compound & space group & case & functional & calculated minimum direct band gap [eV] & measured \\
\hline
YAl$_2$N$_3$ & P$\bar{3}$m1, trigonal & - & HSE06 & 2.560 & - \\
ordered Si$_{0.5}$Ge$_{0.5}$ & Pmm2, orthorhombic & - & LDA & 0.421 & - \\
ordered Cs$_{0.5}$Li$_{0.5}$PbCl$_3$ & P4/mmm, tetragonal & under an applied pressure of 6 GPa & HSE06@PBE & 2.976 & - \\
ordered Ge$_{0.5}$Si$_{2.5}$N$_4$ & I$\bar{4}$, tetragonal & [110] axis strained uniaxially by -0.75% & RPBE & 4.031 & - \\
hafnium germanate & P$\bar{4}$m2, tetragonal & - & HSE06@PBE & 2.311 & - \\
BaZnAsF & P4/nmm & - & PBE & 0.264 & - \\
Pb$_3$SeTe$_2$ & P$\bar{3}$m1, trigonal & - & WC & 0.490 & - \\
3R-WS2 & R3m & - & r2SCAN & 2.003 & smallest direct gap 2.06 eV (3R, 77 K, A exciton transition energy, exciton binding not added) \\
cubic perovskite RbZnF3 & Pm-3m & +1% biaxial strain in the (110) plane & PBE+D3 & 4.689 & - \\
ZnCdSe2 & P3m1 & +2.4% biaxial strain in the (0001) plane & PBE & 0.664 & unstrained ZnCdSe2 (alloy, F-43m): band gap 2.1 eV (experimental value quoted from Adachi's 2009 compilation) \\
ordered Ga$_{0.75}$Al$_{0.25}$N & P3m1, trigonal & under an applied pressure of 5 GPa & r2SCAN & 3.148 & Ga0.75Al0.25N (alloy, P63mc): band gap 3.95 eV (film, 106 nm, 300 K, spectroscopic ellipsometry) \\
Cs$_2$PdC$_2$ & P$\bar{3}$m1, trigonal & - & GW (G0W0@LDA) & 2.352 & - \\
cadmium monosulfide & Fm$\bar{3}$m, cubic & same cell size and shape as CdSe & r²SCAN+D4 & 1.576 & unstrained CdS (P63mc): band gap 2.42 eV (bulk) \\
BaMg$_2$P$_2$ & P$\bar{3}$m1, trigonal & +2.4% biaxial strain in (10$\bar{1}$0), no Poisson relaxation & GW (G0W0@LDA) & 2.267 & - \\
MgSiSe$_3$ & Cm, monoclinic & under an applied pressure of 1.5 GPa & HSE06@PBE & 1.716 & - \\
Li$_4$AgCl$_5$ & R$\bar{3}$m, rhombohedral & [11$\bar{2}$0] axis strained by +2%, remaining dimensions unchanged & PBE & 3.312 & - \\
ordered Mg$_{0.4}$Cd$_{0.2}$Zn$_{0.4}$S & Imm2, orthorhombic & - & HSEsol & 3.098 & - \\
Ca$_3$SnSe$_4$ & Pmmm, orthorhombic & - & HSE06@PBE & 1.838 & - \\
Li2HfN2 & P-3m1 & - & GW (G0W0@PBE) & 3.670 & - \\
ordered Mg$_{0.75}$Zn$_{0.25}$O & R$\bar{3}$m, rhombohedral & - & PBE+D3 & 3.213 & - \\
2H-aluminum monophosphide & - & - & LDA & 2.313 & AlP (F-43m): smallest direct gap 3.6 eV (298 K) \\
ordered Ga$_{0.5}$Al$_{0.5}$As & C222, orthorhombic & (010) in-plane biaxial strain of +3% & HSE06 & 1.286 & - \\
Ti3Sn3N8 & P-6 & - & HSE06 & 2.732 & - \\
SrCaTi2O6 & P4/mmm & - & PBE & 1.922 & - \\